Computed values

Q: What does DFT (PBEsol) give for Bi2Sb4O8BrCl in I4/mmm, tetragonal (at the lattice parameters of In2Sb4O8BrCl)?
A: The computed lowest direct bandgap is 1.593 eV.

Task: estimate the DD-PBE0 result for beta-TaNO in P2_1/c, monoclinic.
Answer: computed lowest direct bandgap 3.175 eV
Measurements on TaNO (P21/c) find a smallest direct gap of 2.67 eV (powder, optical).

Q: What does GW (G0W0 from PBEsol) give for HfPb2O4 in I4/mmm, tetragonal (at 12 gigapascals)?
A: The computed lowest direct bandgap is 2.437 eV.

Task: estimate the DFT (PBEsol) result for Cd2SrAs2 in P-3m1, trigonal (under uniaxial strain of +0.8% in the [0001] direction).
Answer: computed lowest direct bandgap 0.165 eV

Task: estimate the M08-SO result for C22H24S2 in P-1, triclinic (at 1.5 gigapascals).
Answer: computed lowest direct bandgap 5.688 eV

Task: estimate the r2SCAN meta-GGA result for gallium(III) oxide in P6_3/mmc, hexagonal.
Answer: computed lowest direct bandgap 2.778 eV
When Ga2O3 (β, C2/m) is measured, the smallest direct gap is 4.9 eV (ARPES).

Task: estimate the HSE06+D3 result for C6H12Se2 in P-1, triclinic (at 2 gigapascals).
Answer: computed lowest direct bandgap 2.800 eV

Q: What does N12-SX give for PbSnTe2 in P4/mmm (-1.5% biaxial strain in the (001) plane)?
A: The computed lowest direct bandgap is 0.287 eV.

Task: estimate the HSE06+D3 result for carbon dioxide in Pbcn, orthorhombic (at 1.5 gigapascals).
Answer: computed lowest direct bandgap 8.445 eV

Task: estimate the GW (G0W0 from HSE06) result for CdIn2GeP4 in I-42m (on the lattice of CdIn2GeAs4).
Answer: computed lowest direct bandgap 0.924 eV

Task: estimate the DFT (PBEsol) result for CdSiF6 in R-3, rhombohedral.
Answer: computed lowest direct bandgap 5.199 eV

Task: estimate the vdW-DF-C09 result for Zn2BaAs2 in P-3m1, trigonal.
Answer: computed lowest direct bandgap 0.348 eV

Task: estimate the HSE06 hybrid DFT result for YLiCs2I6 in Fm-3m, cubic (ε = +2% along [110], all other strain components zero).
Answer: computed lowest direct bandgap 4.068 eV, E_strained − E_unstrained 1.086 meV atom⁻¹ and uniaxial stress (+ tensile, − compressive) 0.419 GPa

Task: estimate the r2SCAN+rVV10 result for AlBN2 in Pmm2, orthorhombic.
Answer: computed lowest direct bandgap 3.317 eV

Task: estimate the HSE06 hybrid DFT result for bismuth(III) selenide in P-42_1c, tetragonal.
Answer: computed lowest direct bandgap 1.438 eV and median energy of optical transitions 3.611 eV
In experiments on Bi2Se3 (rhombohedral, R-3m), the band gap is 0.3 eV (single crystal).

Task: estimate the evGW0@PBEsol result for BiCa2I in R-3m, rhombohedral (at the lattice parameters of Sr2BiI).
Answer: computed lowest direct bandgap 1.810 eV

Q: What does MN15-L give for ordered GaP0.6As0.4 in C2, monoclinic (shear strain of +3.38% between the [010] and [001] directions)?
A: The computed lowest direct bandgap is 2.223 eV.
Experimentally, GaP0.6As0.4 (alloy, F-43m) has a smallest direct gap of 2.16 eV (polycrystal, 1e+17 carriers per cm³, 300 K, electroreflectance).

Q: What does DFT-LDA give for krypton in Fm-3m, cubic ((111) in-plane biaxial strain of +1%)?
A: The computed lowest direct bandgap is 6.773 eV.
Experimentally, unstrained Kr (solid, Fm-3m) has a band gap of 11.6 eV (single crystal).

Q: What does r2SCAN+D3(BJ) give for Zn2KBO3F2 in R32, rhombohedral?
A: The computed lowest direct bandgap is 4.366 eV.

Q: What does DFT-LDA give for CaCdPH in P63mc?
A: The computed lowest direct bandgap is 1.258 eV.

Task: estimate the r2SCAN meta-GGA result for SnCoCuS4 in Imma, orthorhombic.
Answer: computed lowest direct bandgap 0.853 eV

Task: estimate the HSEsol result for Li2SrBaSb2 in P-3m1, trigonal.
Answer: computed lowest direct bandgap 1.494 eV

Task: estimate the evGW@r2SCAN result for InScY6N8 in P2/m, monoclinic.
Answer: computed lowest direct bandgap 1.195 eV and median energy of optical transitions 5.740 eV

Q: What does GW (G0W0 from r2SCAN) give for VTlF8 in Amm2, orthorhombic (at the lattice parameters of TlNbF8)?
A: The computed lowest direct bandgap is 4.971 eV and the median energy of optical transitions is 9.210 eV.